Computed values

| Formula | Space group | Case | Method | Theoretical band gap [eV] | expt. |
|---|---|---|---|---|---|
| Ti4FeRu3Al8 | P-43m | - | HSE06 hybrid DFT | 0.65 | - |
| Ti$_{6}$CrMnIr$_{4}$ | Amm2 | - | HSE06 hybrid DFT | 0.00 | - |
| (001)-oriented Cd$_{2}$CuP$_{2}$O$_{8}$ surface | P$\bar{1}$ | 13.0 Å slab | TM | 1.28 | - |
| (100)-oriented Au$_{3}$Ag$_{2}$In surface | Pmmn | 4.8 Å slab | HSE06 hybrid DFT | 0.00 | - |
| MgCd$_{2}$O$_{3}$ | Cc | - | HSE06 hybrid DFT | 2.01 | - |
| Rb$_{2}$PdH$_{4}$ | P4$_{2}$/mnm | - | r²SCAN+D3(BJ) | 3.31 | - |
| Si3C2Ge | Cm | (010) surface, 9.3 Å film | HSE06 hybrid DFT | 0.00 | - |
| (10$\bar{1}$0)-oriented Zr$_{6}$CuAs$_{2}$ surface | P$\bar{6}$2m | 6.4 Å slab | DFT (PBEsol) | 0.00 | - |
| (001)-oriented BaZnSe$_{2}$ surface | Pnma | 7.6 Å slab | DFT (PBEsol) | 1.68 | - |
| ordered PtS$_{1.5}$Se$_{0.5}$ | C2/m | - | GLLB-SC | 1.39 | - |
| (100)-oriented PdPb$_{2}$ surface | I4/mcm | 6.9 Å slab | DFT (PBEsol) | 0.00 | bulk PdPb2 (I4/mcm): band gap = 0 eV (a metal, no gap) |
| (110)-oriented ordered Hf$_{0.6}$Zr$_{0.4}$C surface | I4/mmm | 9.3 Å slab | HSE06 hybrid DFT | 0.00 | - |